Calculated properties

At the the Bethe-Salpeter equation for an X-ray absorption spectrum (on r2SCAN's bands) level, La2PtO4 (Cmce, No. 64) (remark: at one of O's 2 sites) shows an O K-edge XANES first-peak cross section (BSE) of 1.50 Mb. According to r2SCAN, from the Fermi surface, Sr4Rh3C5 (C2/m, No. 12) has a ⟨ωp⟩ of 2.01 eV. According to DFT (r2SCAN), the (201) facet of Hf2Zr2N3 (C2/m, No. 12) has a work function φ of 3.41 eV. At the r2SCAN, with independent particles level, Zr3Bi (I-4, No. 82) shows a k_film(365 nm) of 2.16 and a n (film, λ = 365 nm) of 2.65. At the r2SCAN+U level, In3CrO6 (R-3, No. 148) shows a phonon mean free path at 50% cumulative lattice thermal conductivity at room temperature (BTE, r2SCAN+U) of 151.7 nm and a r2SCAN+U BTE 4ph share of heat-carrying phonon scattering at room temperature of 3.5 %. According to DFT (r2SCAN), LaNi2Si2 (P4/nmm, No. 129) has a crystal density of 6.45 g/cm3, a signed distance to the hull of all other phases (positive above) of -7 meV per atom, a cohesive energy (E_coh) of 5.29 eV/atom and a DOS at EF of 0.64 per eV per atom. Measurements on CaCrO4 (I41/amd) find a volume of 13.89 Å³/atom (diffraction). At the DFT (r2SCAN) level, chromatite (calcium chromate) shows an average volume per atom of 13.6 A^3/atom. At the hybrid DFT (HSE06) level, LuBiO4 (P4/nbm, No. 125) shows a computed Eg^dir of 2.36 eV, a crystal density of 9.84 g/cm3 and a signed distance to the hull of all other phases (positive above) of 24 meV per atom. At the DFT (r2SCAN) level, Ba2CuS3 (Immm, No. 71) shows a r2SCAN electron-phonon resistivity at room temperature in the lowest-resistivity direction, including any SOC correction of 20.37 μΩ-cm. According to Boltzmann equation in r2SCAN, La3ScO6 (R-3, No. 148) has a Wigner coherence term as a fraction of the total lattice thermal conductivity at room temperature (r2SCAN, Boltzmann transport) of 7.85 %, a lattice thermal conductivity anisotropy ratio κ_max/κ_min at room temperature (BTE, r2SCAN) of 1.14, a minimum principal component of κph(300 K) from the BTE at the r²SCAN level of 4.91 W/mK, a ⟨Γ/ω⟩ (phonon BTE, r2SCAN, 300 K) of 2.72 % and a Tr(κL)/3 (r2SCAN, T = 300 K) of 5.35 W/mK. According to r2SCAN+D4, AlSiTe (R-3m, No. 166) has a lattice thermal conductivity along the most conductive direction at room temperature (dispersion-corrected r2SCAN) of 31.8 W/mK. At the DFT (r2SCAN) level, Zr2Si (I4/mcm) shows a net magnetic moment μ of 0.00 μ_B/atom. In experiments on CaAl2O4 (P21/c), the volume is 12.76 Å³/atom (diffraction). At the DFT (r2SCAN) level, calcium ferrite-type CaAl2O4 (Pnma) shows an average volume per atom of 9.4 A^3/atom. At the AMSET without the carriers' screening of phonons (r2SCAN's bands fitted to HSE06's, with spin-orbit coupling) level, defect chalcopyrite HgGa2S4 (I-4) shows an electron mobility at 600 K (AMSET) of 44 cm² V⁻¹ s⁻¹, an n-type PF_max at 600 K calculated with AMSET of 2.9 μW/(cm K²), an AMSET thermopower at n = 10¹⁹ cm⁻³ and T = 600 K of -205 μV/K, a maximum figure of merit zT under electron doping at 600 K using an assumed lattice thermal conductivity of 0.15, an AMSET-calculated n-type mobility at 600 K along the axis with the second-highest mobility of 47 cm² V⁻¹ s⁻¹ and a polar optical phonon scattering rate of electrons in the pure crystal at 600 K of 160.6 per ps. According to r2SCAN+rVV10, thallium hexafluoroantimonate (R-3, No. 148) has a formation energy from the elements of -2.50 eV/atom. At the hybrid DFT (HSE06) level, RbGd2CuS4 (Cmcm, No. 63) (remark: without scattering by spins) shows a lattice thermal conductivity κa at room temperature (Boltzmann transport, HSE06 hybrid functional) of 3.76 W/mK, a BTE-calculated LTC along the b axis at room temperature using HSE06 of 2.03 W/mK, a κL,c (300 K, BTE, HSE06) of 2.14 W/mK, an isotropic average of κl at room temperature in the absence of isotopic disorder (HSE06 Boltzmann transport calculation) of 2.67 W/mK and a highest principal lattice thermal conductivity at room temperature from the Peierls–Boltzmann equation with the HSE06 hybrid functional of 3.76 W/mK. At the hybrid DFT (HSE06) level, Ag2HgSiS4 (I-42m, No. 121) shows a computed bandgap of 1.58 eV. According to PBEsol, with HSE06's band energies, defect chalcopyrite CdGa2S4 (I-4) has a product of the electron mobility and the 3/2 power of the relative DOS effective mass of 31 cm² V⁻¹ s⁻¹ and a μe along c of 250 cm² V⁻¹ s⁻¹. At the DFT (r2SCAN) level, Ni3PdSi4 (P2_1/m, No. 11) shows a crystal density of 6.48 g/cm3, a signed distance to the hull of all other phases (positive above) of 32 meV per atom, a cohesive energy (E_coh) of 5.05 eV/atom and a DOS at EF of 0.27 per eV per atom. At the DFT (r2SCAN) level, La2GeS (I4_1/amd, No. 141) shows a crystal density of 5.59 g/cm3, a signed distance to the hull of all other phases (positive above) of -11 meV per atom, a cohesive energy (E_coh) of 5.42 eV/atom and a DOS at EF of 0.19 per eV per atom. According to DFT (r2SCAN), Sc5Sn3 (P6_3/mcm, No. 193) has a width of the spectral range with hyperbolic behavior of 0.00 eV, a chroma C* of 4, a color coordinate L* of 76, a color coordinate a* of 3, a CIE 1976 colour parameter b* of 2 and a minimum ħω_p over polarizations of 1.65 eV. At the r2SCANh level, BaSn3O4 (P-62c, No. 190) shows a computed bandgap of 2.71 eV. According to Meep, on r2SCAN, Ta4FeGa (P4/mcc, No. 124) has a WGP extinction ratio at 248 nm of 34.2 dB and a 248 nm transmittance as a wire-grid polarizer of 45 %. At the Boltzmann equation in r2SCAN+U level, ZrWO4 (I4_1/amd, No. 141) shows a relative contribution of phonon coherences to the lattice thermal conductivity at room temperature (BTE, r2SCAN+U) of 7.70 % and a mean relative phonon linewidth at room temperature (BTE, r2SCAN+U) of 2.44 %.